r2SCAN+U run on ordered Ni2Sn0.5Ge0.5O4 in Immm, orthorhombic, temperature: 300 finished: share of the heat-carrying phonons' scattering that is by four-phonon collisions at 300 K by the Boltzmann equation in r2SCAN+U = 3.8 %, free path beyond which half of the heat is carried at 300 K by the Boltzmann equation in r2SCAN+U = 48.3 nm
Boltzmann transport at a constant relaxation time (r2SCAN's bands fitted to HSE06's, with spin-orbit coupling) run on ordered Bi2Te1.5Se1.5 in R3m, rhombohedral, temperature: 600, bands: hse06, doping: 20 finished: Seebeck coefficient with 10²⁰ holes per cm³ at 600 K from the bands alone = 178 μV/K, conductivity mass with 10²⁰ holes per cm³ at 600 K = 0.82 mₑ, complexity factor with 10²⁰ holes per cm³ at 600 K = 1.2, peak power factor with holes at 600 K for 10 fs = 12.3 μW/(cm K²), peak power factor with holes at 600 K for 10 fs along the best axis = 15.3 μW/(cm K²), ratio of the best axis's peak power factor with holes at 600 K to the worst axis's at that doping = 2.4
r2SCAN meta-GGA run on (C5H5NBr)(BF4) in C2/c, monoclinic finished: bulk modulus = 13 GPa
r2SCAN, with independent particles run on NiCoO3 in R-3, rhombohedral finished: film's extinction coefficient k at 193 nm = 1.60, film's refractive index n at 193 nm = 1.23
r2SCAN+U run on melilite-type Ba2CoGe2O7 finished: net moment = 0.00 μB per atom [experiment: saturation moment per atom 0.2583 μB (in a saturating field, along c, 0.5 K, pulsed-field magnetization)]
DD-r2SCANH with spin-orbit coupling run on Ag2BiO3 in Pnn2, orthorhombic finished: excess of the least direct gap over the band gap by DD-r2SCANH = 0.01 eV
r2SCAN+rVV10 run on CuAl2AsSe2 in I-4m2, tetragonal finished: bulk modulus = 76 GPa
r2SCAN+U run on CuV(PO4)2 in P-1, triclinic finished: energy of formation = -2.21 eV per atom
HSE06 hybrid DFT run on MgSnP2 in I-42d, tetragonal finished: net moment = 0.00 μB per atom
r2SCAN meta-GGA run on Sr2Au3Zn2 in Cmcm, orthorhombic finished: density = 9.19 g/cm³, energy above competing phases = 2 meV/atom, cohesive energy = 3.04 eV/atom, states at Fermi level = 0.39 per eV per atom
r2SCAN with the coupling to phonons run on TiNb4Mo3 in Pmmm, orthorhombic finished: Sommerfeld coefficient γ in r2SCAN, with any correction for spin-orbit coupling = 29.21 mJ/(mol K²)
G₀W₀@r2SCAN run on Y3AlN in Pm-3m, cubic finished: lifetime of electrons at 2 eV by G0W0 = 3.9 fs, inelastic mean free path of electrons at 2 eV by G0W0 = 1.1 nm, inelastic mean free path of electrons at 5 eV by G0W0 = 0.5 nm, lifetime of holes at 2 eV by G0W0 = 5.4 fs, inelastic mean free path of holes at 2 eV by G0W0 = 2.0 nm
r2SCAN meta-GGA run on Co3Sn2S2 in R-3m, rhombohedral finished: volume = 15.4 Å³ per atom [experiment: volume 15.54 Å³/atom (diffraction)]
r2SCAN meta-GGA run on La2NiSb in Pnma finished: bulk modulus = 55 GPa
r2SCAN, with independent particles run on Au2ZrAl in Fm-3m finished: film's extinction coefficient k at 365 nm = 2.48, film's refractive index n at 365 nm = 2.56
r2SCAN meta-GGA run on TiVAl2 in P4/mmm, (110) surface finished: work function = 4.17 eV